First-principles data

When AuInTe2 [P42/mbc] is calculated with r²SCAN+rVV10, the mean atomic volume is 30 Å^3/atom.

We ran r2SCAN meta-GGA on half-Heusler LuPtSb [F-43m] and found that its ΔHf is -1.3 eV/atom.

We ran r²SCAN+rVV10 on SnCdSeBr2 [No. 62] and found that its ΔHf is -0.7 eV/atom.

When Pb2CsBr5 [No. 14] is calculated with r²SCAN+rVV10, the calculated Eg^dir is 3.58 eV.

We ran DFT (PBE) on Cs2Mn3S4 [Ibam] and found that its ΔHf is -0.9 eV/atom.

We ran DFT (PBE) on NaGdF4 [I41/amd] and found that its ΔHf is -3.6 eV/atom. As measured, NaGdF4 (alloy, P-6) has a formation enthalpy of -2306 kJ/mol (298 K, oxide melt solution calorimetry).

We ran r2SCAN meta-GGA on Mo2CsCl7 [No. 11] and found that its theoretical density is 3.44 g cm⁻³ and its cohesive energy Ec is 3.57 eV/atom.

We ran HSE06 hybrid DFT on KSc(SO4)2 [P-3m1] and found that its calculated Eg^dir is 6.24 eV, its theoretical density is 2.45 g cm⁻³ and its ΔE vs. competing phases is 10 meV per atom. Experiment gives KSc(SO4)2 (monoclinic, KFe(SO4)2 type, C2/m) a density of 2.58 g/cm³ (X-ray density).

When Zr2MgBr6 [No. 164] is calculated with r²SCAN+rVV10 (remark: the crystal is unstable), the energy required to release solid Br is 2.08 eV/atom.

When Co2W2SiP [No. 63] is calculated with r2SCAN meta-GGA, the mean atomic volume is 12 Å^3/atom.

We ran r2SCAN meta-GGA on Ta6Zr2C7 [No. 225] and found that its theoretical density is 12.29 g cm⁻³, its ΔE vs. competing phases is 50 meV per atom, its cohesive energy Ec is 8.26 eV/atom and its D(EF) is 0.30 per eV per atom.

We ran r2SCAN meta-GGA on Ni4ThP2 [No. 136] and found that its theoretical density is 9.24 g cm⁻³, its ΔE vs. competing phases is 45 meV per atom, its cohesive energy Ec is 5.26 eV/atom and its D(EF) is 0.78 per eV per atom.